We ran DFT-PBEsol on α-MoB2 [P6/mmm] and found that its volume per atom is 9 Å³ per atom. Measurements on MoB2 (P6/mmm) find a volume of 8.14 Å³/atom (diffraction).
We ran DFT-r2SCAN on ScTiRu6B [P4/nmm] and found that its ρ is 9.465 g/cm^3, its average nearest-neighbor distance is 2.240 Å, its a-axis length is 5.593 Å and its cell parameter along the c axis is 7.963 Å.
When Sr2Hf2ZrO8 [C2/m] (on the lattice of Ba2Hf2ZrO8) is calculated with evGW0@PBEsol, the calculated bandgap is 6.1 eV.
When PtFePdNi [P2/m] is calculated with SevenNet-0 (machine-learned potential), the G_VRH is 48.21 GPa, the Hill-averaged Young's modulus is 130.4 GPa, the Hill-averaged Poisson ratio is 0.352, the longitudinal sound velocity v_l (polycrystalline) is 4.077 km s⁻¹, the polycrystalline shear wave velocity is 1.946 km s⁻¹ and the Debye temperature from elastic constants is 273.2 K.
We ran vdW-DF-cx on In4MgS3 [P2/c] and found that its DOS near E_F (about ±0.4 eV) is 0.268 states/eV per atom.
We ran DFT-HSE06 on In2Ti2O7 [C2/m] and found that its calculated bandgap is 4.9 eV.
We ran WC on YSeS [Cm] and found that its calculated bandgap is 1.6 eV.
We ran DFT-PBEsol on Cd5S3Te2 [Imm2] (+0.75% biaxial strain in the (010) plane) (remark: doubtful: the gap is so narrow that the bands may be inverted) and found that its direction-averaged hole mass m_h (harmonic mean) is 0.414 mₑ.
When BaSr3Au4Si4 [C2/m] is calculated with DFT-r2SCAN, the calculated bandgap is 0.0 eV.
When ordered ZnS0.5Se0.5 [P-4m2] is calculated with DFT-PBEsol, the ρ is 4.829 g/cm^3, the average nearest-neighbor distance is 2.361 Å, the a-axis length is 3.889 Å, the cell parameter along the c axis is 5.498 Å and the minimum pair distance r_min around Zn sites is 2.339 Å.
We ran MACE-MPA-0 (machine-learned potential) on Ga2AlPTe3 [Cm] and found that its incompressibility is 40 GPa.
When Pb6SSe4Te [P3m1] (+2.4% biaxial strain in the (0001) plane) is calculated with DFT-HSE06, the calculated min. direct gap is 0.898 eV, the E_strained − E_unstrained is 7.674 meV/atom and the mean biaxial stress (tension positive) is 1.714 GPa.
When FePt3Ni8 [P2/m] (+1.5% biaxial strain in the (100) plane) is calculated with DFT-PBEsol, the a-axis length is 5.065 Å, the cell length b is 3.660 Å, the cell parameter along the c axis is 8.048 Å, the ρ is 12.90 g/cm^3, the average nearest-neighbor distance is 2.530 Å and the shortest Pt–X distance (X in the first shell) is 2.529 Å.
We ran DFT-r2SCAN on Pd2GeSi [Pmc21] (on the lattice of Ni2GeSi) and found that its average nearest-neighbor distance is 2.345 Å and its mean bond length between the Pd site and its 10 nearest neighbours is 2.519 Å.
We ran DFT-PBEsol on MgNi2Al [P4/mmm] and found that its volume per atom is 13 Å³ per atom.
We ran r²SCAN+rVV10 on Ge2Ga2S5 [P-3m1] (-1.2% biaxial strain in the (0001) plane) and found that its DOS near E_F (about ±0.2 eV) is 0.117 states/eV per atom, its E_strained − E_unstrained is 2.467 meV/atom and its mean biaxial stress (tension positive) is -1.823 GPa.
We ran DFT-HSE06 on Zr3Co3Zn2Hg [Amm2] and found that its magnetic moment per atom is 0.4 μ_B/atom.
When ordered ZrS0.25Se1.5Te0.25 [Cm] is calculated with r²SCAN+D3(BJ), the heat of formation is -1.4 eV per atom.
We ran CAM-B3LYP on GaB2As3 [Imm2] (on the lattice of GaB2P3) and found that its calculated min. direct gap is 4.150 eV.
When ordered Ba0.5Sr0.5Tl2Se2 [P2/m] is calculated with rVV10, the volume per atom is 34 Å³ per atom.
We ran SevenNet-0 (machine-learned potential) on Ga4C3 [R-3m] and found that its heat of formation is 0.4 eV per atom.
When AgCuAl2S4 [I-42m] (at 10 GPa) is calculated with DFT-PBEsol, the direction-averaged hole mass m_h (harmonic mean) is 0.538 mₑ.
We ran DFT-PBEsol on Mg2GdPd [I4/mmm] and found that its DOS near E_F (about ±0.4 eV) is 0.918 states/eV per atom, its max. Γ phonon freq. (computed cell) is 263.5 1/cm and its largest single-site spin moment (m_max) is 7.174 μ_B.
We ran DFT-HSE06 on Pb2LaBiO6 [C2/m] (on the lattice of Ba2LaBiO6) and found that its calculated min. direct gap is 2.597 eV.